Within r²SCAN, AgBiS2 (silver bismuth sulfide) [R-3m] is found to have a formation energy per atom of -0.31 eV/atom. In the lab, AgBiS2 (phase not stated) shows a formation enthalpy of -118.6 kJ/mol, or -0.3073 eV/atom (298 K, EMF). Within r²SCAN, Fe4AlSi3 [R-3m] is found to have a formation energy per atom of -0.30 eV/atom. GeTe (germanium telluride) [P213] (NSP calculation) was studied in r²SCAN, where its formation energy per atom equals 0.02 eV/atom. In the lab, GeTe (R3m) shows a formation enthalpy of -49.6 kJ/mol (at 298 K). ThC2 [I4/mmm] was studied in r²SCAN, where its formation energy per atom equals -0.36 eV/atom. When ThC2 (monoclinic, C2/c) is measured, the formation enthalpy is -117.2 kJ/mol (298 K). CoTi4I3 [Amm2] was studied in r²SCAN, where its formation energy per atom equals -0.48 eV/atom.